Calculated properties

formula	space group	case	functional	remark	result	experiment
Cd2Ru3O8 (cadmium ruthenium oxide)	C2/m	-	PBEsol	-	polycrystalline transverse sound velocity 2.445 km s⁻¹; θ_D from elastic constants 359.2 K	-
Zn3AsCl3	Pm	-	HSE06	-	average electron effective mass 0.26 m₀	-
ordered Ge0.375Si0.625	Fmm2	-	PET-MAD-S 1.6 (machine-learned potential)	-	formation energy from the elements 0.0 eV atom⁻¹	-
intermetallic Sc3CoAg2	P4/mmm	(001) biaxial strain, ε = +2.25%	PBEsol	-	perpendicular strain ε_⊥ along the (001) normal -2.840 %	-
3R-MoSe2	R3m	+2% uniaxial strain along [0001], other dimensions held	HLE17	-	theoretical minimum direct energy gap 1.432 eV	unstrained MoSe2 (P63/mmc): smallest direct gap = 1.57 eV (300 K, A exciton transition energy, exciton binding not added)
CuGa2PSe2	I-4m2	-	PBEsol	without LO-TO splitting	maximum zone-center phonon frequency (no LO-TO splitting) 353 1/cm	-
VMo2Si2C5	P3m1	-	SevenNet-l3i5 (machine-learned potential)	-	minimum optical phonon frequency ω_min at the Γ point (imaginary modes negative) -46.65 1/cm	-
intermetallic FeCu2Zn	P4/mmm	-	PBEsol	doubtful	K_0 154 GPa	-
MgNi2Al	Fm-3m	-	HSE06	-	mean density of states in a window of roughly ±0.2 eV centred on E_F 0.422 states/eV per atom; Fermi-surface average of v_F 7.913 10⁵ m/s; Voigt–Reuss–Hill shear modulus 40.60 GPa; aggregate Young's modulus Y (VRH) 110.3 GPa; structural energy difference relative to the P4/mmm form 32.31 meV/atom; Poisson's ratio (Voigt–Reuss–Hill average) 0.359	-
ordered PBr1.5I1.5	P-6	3 GPa	HSE06+D3(BJ)	-	theoretical VBM–CBM gap 0.0 eV	-
CSe2	P4_2/mnm	-	PET-OMat-S (machine-learned potential)	doubtful: it includes the strain energy of another functional's geometry	structural energy difference relative to the Pnma form 1.34 meV/atom	-
Pb2GeCl6	C2/m	at the lattice parameters of Pb2GeBr6	LDA	-	theoretical minimum direct energy gap 2.632 eV	-
ordered BaHf0.5Zr0.5F6	C222	under biaxial strain of +1.5% in the (100) plane, other dimensions fixed	PBEsol	-	avg. in-plane stress (+ = tension) 2.797 GPa	-
MgAg2ZrSe4 (magnesium silver zirconium selenide)	I-4	under biaxial strain of +3.6% in the (001) plane, other dimensions fixed	mBJ	-	theoretical VBM–CBM gap 2.1 eV	-
Cu3Sc3SiSe8	P-4	-	LDA	-	theoretical minimum direct energy gap 1.302 eV	-
C4H8N10O8	P-1	4.5 GPa	HSE06+D3(BJ)	-	theoretical minimum direct energy gap 3.730 eV; harmonic average of the effective mass of holes over crystal directions 3.233 m₀	-
Cd6ZnS2Se5	R3m	(0001) biaxial strain, ε = -3.6%	r²SCAN	-	harmonic average of the effective mass of holes over crystal directions 0.312 m₀; strain energy per atom 21.54 meV/atom; avg. in-plane stress (+ = tension) -3.478 GPa	-
Mg6OsS6O2	I4/mmm	-	HSE06	doubtful: differences from other cells or methods may come from unequal k-meshes, smearings or other settings	largest on-site spin moment 1.167 μ_B	-
Sr2Ca2AsBiO	I4mm	-	SevenNet-0+D3(BJ) (machine-learned potential)	-	Voigt–Reuss–Hill shear modulus 18.51 GPa; aggregate Young's modulus Y (VRH) 48.66 GPa; elastic stiffness constant C11 78.49 GPa; elastic stiffness constant C12 34.73 GPa; elastic stiffness constant C13 30.96 GPa; elastic stiffness constant C33 52.36 GPa	-
Ag3AlGa2S6 (silver aluminum gallium sulfide)	P31c	ε = +2.4% along [11-20], all other strain components zero	PBEsol+D3	-	theoretical VBM–CBM gap 1.0 eV	-
Hg4SnSe2Te3	R3m	-	PET-OMAD-S (machine-learned potential)	-	formation energy from the elements -0.1 eV atom⁻¹	-
NbSi3C4	R3m	-	LAK	-	mean density of states in a window of roughly ±0.2 eV centred on E_F 0.325 states/eV per atom	-
ReMo2Se4Te2	P3m1	-	rev-vdW-DF2	-	magnetic moment 0.0 Bohr magnetons per atom	-
Sr2NCl	R-3m	-	LDA	-	average electron effective mass 0.54 m₀	-
montroydite (HgO)	-	(010) biaxial strain, ε = -1.6%	rev-vdW-DF2	-	atomic volume 16 Å³/atom	unstrained HgO (Pnma): volume = 16.07 Å³/atom (diffraction)
PoCl2	P4/mmm	Pmmm prior to relaxation	HSE06	-	elastic stiffness constant C44 -20.70 GPa; structural energy difference relative to the P4/mmm form -1.39 meV/atom	-
intermetallic W2Co2Ni3	Cmmm	120° spiral spin structure	PBEsol	-	average nearest-neighbor distance 2.414 angstrom	-
MgS (magnesium sulfide)	P6_3mc	-	PBEsol	-	minimum optical phonon frequency ω_min at the Γ point (imaginary modes negative) 42.88 1/cm; average electronic part of the relative permittivity 4.118; long-wavelength index of refraction (isotropic average) 2.029; birefringence Δn (n_e − n_o) 0.009	MgS (Fm-3m): refractive index = 2.268 (at 589 nm, 298 K); MgS (rock-salt, Fm-3m): electronic permittivity = 5.11
Ru6SiSb	P4/mmm	-	PBEsol	-	magnetic moment 0.0 Bohr magnetons per atom	-
Nb9S8 (niobium sulfide)	P1	-	PET-OMat-S (machine-learned potential)	-	formation energy from the elements -0.9 eV atom⁻¹	-
ordered In0.25Al0.75P0.75As0.25	Pmm2	-	GW (G0W0 from PBE)	-	theoretical minimum direct energy gap 2.146 eV	-
C2N4O4S3	C2/c	(001) biaxial strain, ε = -2%	LDA	-	harmonic average of the effective mass of holes over crystal directions 6.044 m₀	-